At the HISS level, orthorhombic Sn₂Si₃ (tin silicide) in Imm2 (pressure: 4.5 GPa) shows an average volume per atom of 23.8 Å³/atom.
At the PET-MAD-S 1.6 (machine-learned potential) level, 3C-SiC shows an average volume per atom of 10.3 Å³/atom. Measurements on it find a volume of 10.35 Å³/atom (diffraction).
According to PBEsol+D3(BJ), tetragonal ZnNa₂GeTe₄ in I4̄ has a direction-averaged hole mass m_h (harmonic mean) of 0.366 m₀.
According to EAM (force field), tetragonal intermetallic Ta₃Mo₅ in P4̄m2 has an elastic tensor component C44 of 104.8 GPa, a ν (Hill average) of 0.317, a v_L (polycrystal) of 5.402 km/s, an isotropic aggregate V_S of 2.797 km/s and a Debye temperature Θ_D from the average sound velocity of 367.2 K.
According to PET-OMat-S (machine-learned potential), orthorhombic Al₂Ga₂N₃As in Cmm2 has an average volume per atom of 13.8 Å³/atom.
According to DFT-HSE06, monoclinic BaHBrCl in Pm ((001) in-plane biaxial strain of +0.5%) has a calculated energy gap of 6.29 eV.
At the PET-OMAD-S (machine-learned potential) level, Ga5Al3Sb7As in Pm shows a G_H of 28.44 GPa, a Young's modulus E in the Hill approximation of 71.93 GPa, a highest Gamma-point phonon wavenumber of the calculated cell of 328.8 cm-1, a mixing energy relative to Ga₅Al₃Sb₈ and Ga₅Al₃As₈ in the Amm2 structure of 14.68 meV/atom, a ν (Hill average) of 0.265 and a calculated Vickers hardness (empirical relation) of 4.294 GPa.
According to DFT-PBEsol, rhombohedral TeSeO₆ in R3̄ (m/n superlattice, m = 1, n = 1) (remark: doubtful) has an average high-frequency dielectric constant of 6.462, a mean κ_lat (T = 300 K) of 42.16 W/m-K, a lattice thermal conductivity κ_⊥ (normal to c) at 300 K of 36.81 W/m-K, a κ_L,c(300 K) of 52.85 W/m-K, an isotropic average of the lattice thermal conductivity tensor at 300 K in the absence of isotopic disorder of 43.25 W/m-K and a n_avg (long-wavelength limit, mean over directions) of 2.542.